[HSE (33% exact exchange) defect energies in mass action] solid solution of 25 mol% GaAs in GaP, Be-doped at a level of 10^18.9 cm⁻³, grown under hydrogen (10^−1 bar, 800 °C, anion share 0.4) and thermally annealed at 475 °C (remark: in holes, at the solubility limit): log₁₀(doping limit/cm⁻³) = 19.11
[r2SCAN meta-GGA] Ca3(PO4)2 (R-3m): EST(h⁺) = 0.98 eV, depth of the hole polaron level = 2.54 eV
[the study of adsorption in HSE06 (starting from r²SCAN+rVV10's structures)] CuAl5S8 (F-43m), (110) surface: CO adsorption energy (HSE06) = -0.74 eV
[r2SCAN meta-GGA] Y6Cu16Al7 (Fm-3m): formation energy per atom = -0.40 eV/atom
[r²SCAN+rVV10] ZrSeS (P2/m), (101) surface: surface energy σ = 0.44 J/m²
[r2SCAN meta-GGA] ZrPt2Zn (Fm-3m): net spin moment = 0.00 μB per atom
[RPBE] Pd(111)-supported Pd3Au overlayer (strain −2%): lowest energy of exchange with the subsurface layer = 0.35 eV, OH scaling-relation residual = 0.21 eV
[r²SCAN+rVV10] ThAs (100) (Fm-3m): surface energy σ = 1.04 J/m²
[PBEsol] InSe: monolayer InSe with 1 F and 2 O added, structure 0bca78: E − E_initial = -4.64 eV
[r²SCAN+rVV10, against HSE06's band edges] W2SCl2 (Cmcm), interstitial H: donor level below the CBM = 1.52 eV, energy of the defect's acceptor level (E_VBM = 0) = 0.53 eV, depth ΔE of the deepest defect level from the closer of Ec and Ev = 0.53 eV
[PBEsol interface lineup with HSE06 oxide band edges] TiN on 1.8 nm HfO2 and 0.4 nm SiO2, oxygen plane with 3 N: effective work function φ_eff = 4.17 eV
[r²SCAN+rVV10] NaLi2TaSe4 (P-42m): cell volume per atom = 33.9 Å^3/atom
[r²SCAN+rVV10, with faces that a learned potential relaxed and DFT didn't] Lu2Ni2I (P63/mmc): E_form of a 5 nm particle from MLFF-relaxed slabs not re-relaxed in DFT = -0.519 eV/atom
[HSE06 with PBE spin-orbit shift and PBE potential alignment] GaIn3AsSb3/InAs heterostructure with a cation-first interface and +0.9% strain in InAs (remark: positive if it keeps its carrier in the second material): offset between the valence band maxima = -0.486 eV, ΔEc = 0.404 eV
[r²SCAN+rVV10] Pb2IBr5 (Pc): cell volume per atom = 33.1 Å^3/atom
[r2SCAN meta-GGA] IrPtGe (011) (Pnma): vacuum work function = 5.09 eV
[golden rule on k·p from HSE with spin-orbit coupling, exact exchange interpolated by composition] GaInAs2 under −2% strain: band-to-band radiative recombination coefficient B = 1.63 10⁻¹⁰ cm³/s
[HSE06 hybrid DFT] CaGa2O4 (Cmcm): calculated Eg = 4.36 eV
[r2SCAN meta-GGA] LaTi3SnSb3 (Fmmm): cell volume per atom = 23.1 Å^3/atom
[HSE06 hybrid DFT] cubic Rb2TeI6: calculated Eg = 1.70 eV [experiment: Rb2TeI6 (P4/mnc): optical gap = 1.43 eV (optical)]
[HSE06 hybrid DFT] NaMgGeSe3 (P-31m): calculated Eg = 2.91 eV
[PET-MAD] AcPt3Al2 (11-21) (P6/mmm): transition-state energy for CH4 dissociation (MLIP energies and geometries) = 0.80 eV, MLIP molecular adsorption energy of CH4 (MLIP-relaxed structures) = -0.46 eV, CH4 dissociation final-state energy EFS (adjacent fragments, ML potential energies and geometries) = 0.51 eV
[BEEF-vdW] LaPtGa (P-62m): cell volume per atom = 22.5 Å^3/atom
[HSE06 hybrid DFT] Ca4SiP4 (P-43n): calculated Eg^dir = 1.93 eV